Substitutional Re on the Nb site (Re_Nb) in Ir3Nb (space group Pm-3m, No. 221) (substitution level 1/8) was studied in PBEsol, where its electronic DOS in a window of about ±0.4 eV centered on the Fermi energy equals 0.470 states/eV per atom.
Substitutional Ir on the Ge site (Ir_Ge) (10-fold site) in Ge3Nb5 (space group Fmmm, No. 69) (substitution level 1/12) was studied in r²SCAN (remark: doubtful), where its substitution energy equals 0.67 eV.
Within r²SCAN, the (110) surface of Sc2CoAs (space group Amm2) (7.8 Å film) is found to have a mean nearest-neighbour (NN) spacing of 2.514 Å, a film thickness t from the outermost nuclear positions of 6.729 Å and a shortest interatomic distance d_min of 2.366 Å.
The (100) surface of MgZnO2 (space group Pna21) (11.3 Å film) was studied in r²SCAN, where its calculated smallest valence-to-conduction band gap at the same k-point equals 2.440 eV. Experiment gives MgZnO2 (alloy, P63mc) a band gap of 4.5 eV (film).